{"compound": "TiFe4Au", "space_group": "F-43m", "system": "W substituting for Ti, 1 in 4", "method": "MS-B86bl", "remark": "doubtful", "DOS within ~0.4 eV of EF [states/eV per atom]": 0.825, "spin polarization near the Fermi level [%]": -35.91, "total spin moment per cell [μ_B]": 32.37, "maximum site-projected spin moment [μ_B]": 2.417}
{"compound": "3R-silver indium oxide", "system": "Y_In center, site fraction 1/7", "experimental value": "undoped AgInO2 (3-layer polytype, R-3m): band gap 2.05 eV (powder, diffuse reflectance)", "method": "r2SCAN+D3(BJ)-ATM", "computed largest spacing between adjacent energy levels near the Fermi level [eV]": 1.056, "computed energy gap between occupied and unoccupied states [eV]": 1.056}
{"compound": "Heusler TiCu2Al", "system": "Pt_Al center, site fraction 1/8", "method": "HSE", "DOS within ~0.4 eV of EF [states/eV per atom]": 0.288}
{"compound": "BaSrO2", "space_group": "P-6m2", "system": "(11-20) surface, 7.3 Å film", "method": "HSE", "computed lowest direct bandgap [eV]": 1.748}